DFT results

| formula | symmetry | case | method | remark | result | experiment |
|---|---|---|---|---|---|---|
| AsBePSi | Cc | - | DFT-r2SCAN | - | square root of the per-axis mean-square displacement (MSD) of Be at 298 K 0.087 Å; square root of the per-axis mean-square displacement (MSD) of Si at 298 K 0.073 Å; square root of the per-axis mean-square displacement (MSD) of As at 298 K 0.072 Å; square root of the per-axis mean-square displacement (MSD) of P at 298 K 0.073 Å | - |
| InS$_3$Sc | P2$_1$/m | free carriers (electrons) | HSE06 with spin–orbit coupling | - | maximum PF/τ at 300 K 14 ×10¹⁰ W/(m K² s); maximum PF/τ at 600 K 36 ×10¹⁰ W/(m K² s); maximum PF/τ at 900 K 53 ×10¹⁰ W/(m K² s) | - |
| CrO$_6$Sr$_2$Ta | I4/m | - | r²SCAN+U and HSE06 | - | high-frequency relative permittivity 4.43; ε$_{ion}$ 17.0; refractive index (RI) 2.11; n$_{max}$ − n$_{min}$ 0.010; below-gap reflectance 0.127; electronic polarizability α$_e$ 15.6 Å³ per formula unit | - |
| Na2Cd(SeO4)2·2H2O | P21/c | - | DFT-r2SCAN | without LO-TO splitting | highest phonon wavenumber at q = 0 (without LO–TO splitting) 3349 cm^-1 | - |
| langasite-type Ga$_5$La$_3$O$_{14}$Sn | - | - | DFT-r2SCAN | - | n (E ⊥ c) 1.944; refractive index n$_c$ (E ∥ c) 1.958 | - |
| CaCuLaSe$_3$ | Cmcm | - | r²SCAN+rVV10 and r²SCAN | - | frequency ω of the strongest infrared-active mode 165 cm^-1; maximum IR mode intensity 554 km/mol; infrared intensity sum 1583 km/mol; highest longitudinal-optic (LO) polar mode frequency 233 cm^-1 | - |
| S$_2$Zr | P2$_1$/m | evaluated at temperature T = 300 K | DFT-r2SCAN | - | 50% thermal conductivity accumulation frequency 71 cm^-1; 90% thermal conductivity accumulation frequency 158 cm^-1 | - |
| SnIrSe | P21/c | - | DFT-r2SCAN | - | average energy of the polar longitudinal-optic modes 24 meV | - |
| O$_4$Rb$_2$W | C2/m | - | DFT-r2SCAN | without LO-TO splitting | highest phonon wavenumber at q = 0 (without LO–TO splitting) 938 cm^-1 | - |
| In$_4$S$_4$Si | Cc | - | r²SCAN+rVV10 | - | distance to the convex hull 93 meV atom⁻¹; cohesion energy 3.61 eV/atom; mass density 4.48 g/cm3 | - |
| Ba$_3$Bi$_2$O$_9$Te | P$\bar{3}$c1 | - | DFT-r2SCAN | - | volume 16.5 Å³ per atom | volume 16.41 Å³/atom (diffraction) |
| CaAu2O4 | I41/a | electrons | HSE06 with spin–orbit coupling | - | S (300 K, doping 1e+18 cm⁻³) -614 μV/K; S (300 K, doping 1e+19 cm⁻³) -416 μV/K; S (300 K, doping 1e+20 cm⁻³) -223 μV/K; S (300 K, doping 1e+21 cm⁻³) -69 μV/K | - |